First-principles data

When rhombohedral ordered Si0.5Ge0.5 [#166] is calculated with PET-OMAD-S (machine-learned potential), the elastic stiffness coefficient c44 is 39.13 GPa. We ran MACE-MPA-0 (machine-learned potential) on tetragonal FeMnB2 [#119] and found that its elastic stiffness coefficient c44 is 246.4 GPa. We ran SevenNet-l3i5 (machine-learned potential) on BaSrNb2O6 [P4/mmm] and found that its elastic stiffness coefficient c44 is 53.09 GPa. When rhombohedral Mg6CdO7 [#166] is calculated with MACE-MPA-0 (machine-learned potential), the elastic stiffness coefficient c44 is 81.94 GPa, the Poisson's ratio (Voigt–Reuss–Hill average) is 0.236, the longitudinal sound velocity v_l (polycrystalline) is 7.939 km/s, the transverse sound velocity v_t of the polycrystalline aggregate is 4.667 km/s and the θ_D from elastic constants is 710.2 K. When Ga2TeSe [P-6m2] is calculated with PBE+D3(BJ), the elastic stiffness coefficient c44 is 10.10 GPa. When tetragonal NbP [#109] is calculated with DFT (PBEsol), the elastic stiffness coefficient c44 is 111.6 GPa, the Poisson's ratio (Voigt–Reuss–Hill average) is 0.261, the longitudinal sound velocity v_l (polycrystalline) is 7.343 km/s, the transverse sound velocity v_t of the polycrystalline aggregate is 4.176 km/s and the θ_D from elastic constants is 553.8 K. In the lab, it shows a C44 of 109 GPa (tetragonal non-centrosymmetric, single crystal, 77 K, ultrasound pulse-echo). When tetragonal HfSnSi2O8 [#119] is calculated with SevenNet-l3i5 (machine-learned potential), the elastic stiffness coefficient c44 is 84.10 GPa. We ran SevenNet-l3i5 (machine-learned potential) on epsilon-TiH2 [I4/mmm] and found that its elastic stiffness coefficient c44 is 44.86 GPa, its Poisson's ratio (Voigt–Reuss–Hill average) is 0.416, its longitudinal sound velocity v_l (polycrystalline) is 7.165 km/s, its transverse sound velocity v_t of the polycrystalline aggregate is 2.716 km/s and its θ_D from elastic constants is 475.6 K. We ran PET-OMat-S (machine-learned potential) on trigonal PdNiGe [#156] and found that its elastic stiffness coefficient c44 is 26.60 GPa, its Poisson's ratio (Voigt–Reuss–Hill average) is 0.416, its longitudinal sound velocity v_l (polycrystalline) is 3.787 km/s, its transverse sound velocity v_t of the polycrystalline aggregate is 1.438 km/s and its θ_D from elastic constants is 201.2 K. When tetragonal HfZrSiGeO8 [#119] is calculated with SevenNet-0 (machine-learned potential), the elastic stiffness coefficient c44 is 76.70 GPa, the Poisson's ratio (Voigt–Reuss–Hill average) is 0.312, the longitudinal sound velocity v_l (polycrystalline) is 7.270 km/s, the transverse sound velocity v_t of the polycrystalline aggregate is 3.797 km/s and the θ_D from elastic constants is 558.7 K. We ran PET-OMat-S (machine-learned potential) on trigonal CoNi3Si2 [#164] and found that its elastic stiffness coefficient c44 is 60.53 GPa. When hexagonal Na4CaCS [#187] is calculated with SevenNet-l3i5 (machine-learned potential), the elastic stiffness coefficient c44 is 7.21 GPa and the Poisson's ratio (Voigt–Reuss–Hill average) is 0.416. When tetragonal PdCu2AuSn2 [#107] is calculated with PET-OMat-S (machine-learned potential), the elastic stiffness coefficient c44 is 24.27 GPa. We ran PET-OMAD-S (machine-learned potential) on rhombohedral Ga4C3 [#166] and found that its elastic stiffness coefficient c44 is 81.94 GPa, its Poisson's ratio (Voigt–Reuss–Hill average) is 0.236, its longitudinal sound velocity v_l (polycrystalline) is 6.541 km/s, its transverse sound velocity v_t of the polycrystalline aggregate is 3.846 km/s and its θ_D from elastic constants is 549.0 K. When CrFeZnTl [P4mm] is calculated with SevenNet-0 (machine-learned potential) (remark: not the ground state), the elastic stiffness coefficient c44 is 14.91 GPa and the Poisson's ratio (Voigt–Reuss–Hill average) is 0.423. We ran optB88-vdW on fluorite-type CoSi2 and found that its elastic stiffness coefficient c44 is 79.72 GPa. When CoSi2 (Fm-3m) is measured, the C44 is 84 GPa (single crystal, 298 K, ultrasonic).